Computed values

We ran DFT-LDA on Ca3SiO in Imma, no. 74 and found that its volume per atom is 19.6 Å3/atom. Experimentally, Ca3SiO (Pnma) has a volume of 20.98 Å³/atom (diffraction).
We ran PET-MAD-S 1.6 (machine-learned potential) on Y2GaGe in Amm2, no. 38 and found that its volume per atom is 23.4 Å3/atom.
When Cs4RbCuO2Te in P4/mmm, no. 123 is calculated with DFT (r2SCAN), the volume per atom is 36.8 Å3/atom.
We ran DFT (PBEsol) on TaCo3 in Fmmm, no. 69 (remark: doubtful: it relaxed to a cell whose proportions differ from the given one's by over 8%) and found that its volume per atom is 11.8 Å3/atom. Measurements on TaCo3 (Pm-3m) find a volume of 12.36 Å³/atom (diffraction).